{"compound": "BaCoSeSO8", "space_group": "Cm", "system": "spins up-up-down", "method": "r2SCAN", "net magnetization [μB per atom]": 0.08}
{"compound": "W3VSe8", "space_group": "P-6m2", "method": "rev-vdW-DF2", "net magnetization [μB per atom]": 0.07}
{"compound": "VB2F8", "space_group": "C2/m", "method": "LDA", "net magnetization [μB per atom]": 0.27}
{"compound": "CrHgO2", "space_group": "R-3m", "system": "spins parallel", "method": "LDA (VWN)", "net magnetization [μB per atom]": 0.58}
{"compound": "CoPd5", "space_group": "R32", "method": "LAK", "net magnetization [μB per atom]": 0.60}
{"compound": "Cu2GaTiS4", "space_group": "I-4", "system": "on the lattice of Cu2GaAlS4", "method": "WC", "net magnetization [μB per atom]": 0.12}
{"compound": "Ag2CrS2F", "space_group": "P-3m1", "system": "spins tetrahedral", "method": "PBEsol", "net magnetization [μB per atom]": 0.00}
{"compound": "Tl2MnGeTe4", "space_group": "I-42m", "method": "LDA", "net magnetization [μB per atom]": 0.00}
{"compound": "Ti5Cu6Al", "space_group": "Immm", "method": "r2SCAN+rVV10", "net magnetization [μB per atom]": 0.37}
{"compound": "TiCo4Pt", "space_group": "F-43m", "system": "-1% biaxial strain in the (111) plane", "method": "PBEsol", "net magnetization [μB per atom]": 0.89}
{"compound": "L10 PdFe", "space_group": "P4/mmm", "measured": "Fe0.5Pd0.5 (alloy, Fm-3m): saturation moment per atom = 1.604 μB", "method": "GAM", "remark": "not the ground state", "net magnetization [μB per atom]": 0.00}
{"compound": "PdPtFe6", "space_group": "P-6m2", "method": "rev-vdW-DF2", "net magnetization [μB per atom]": 2.12}
{"compound": "Ti2CrCoPt2Al2", "space_group": "P4mm", "method": "PBEsol", "net magnetization [μB per atom]": 0.09}
{"compound": "SrV10O15", "space_group": "Cmce", "method": "GAM", "remark": "doubtful: the cell isn't fully relaxed", "net magnetization [μB per atom]": 0.85}
{"compound": "MnPd2PtNi4", "space_group": "P4/mmm", "method": "AM05+SOC", "net magnetization [μB per atom]": 0.82}
{"compound": "LiHfCoGe", "space_group": "F-43m", "system": "on the lattice of LiHfIrGe", "method": "PBEsol", "net magnetization [μB per atom]": 0.00}
{"compound": "BaNdMn2O5", "space_group": "P4/mmm", "method": "r2SCAN", "net magnetization [μB per atom]": 1.33}
{"compound": "Pt4CoNiCu8", "space_group": "P2/m", "method": "LDA", "net magnetization [μB per atom]": 0.14}
{"compound": "LaCrS3", "space_group": "R-3", "method": "r2SCAN", "net magnetization [μB per atom]": 0.00}
{"compound": "MnFe3Pd3Ni", "space_group": "Pmm2", "system": "+2.4% biaxial strain in the (001) plane", "method": "vdW-DF-cx", "net magnetization [μB per atom]": 1.77}
{"compound": "Fe6GaTl", "space_group": "P4/mmm", "method": "r2SCAN", "net magnetization [μB per atom]": 1.90}
{"compound": "Cu2NCl", "space_group": "P-6m2", "method": "PBEsol", "net magnetization [μB per atom]": 0.14}
{"compound": "CoFe2Zn", "space_group": "P4mm", "method": "BLYP", "net magnetization [μB per atom]": 1.47}
{"compound": "NbCo2Sb", "space_group": "Fm-3m", "method": "PBEsol", "net magnetization [μB per atom]": 0.14}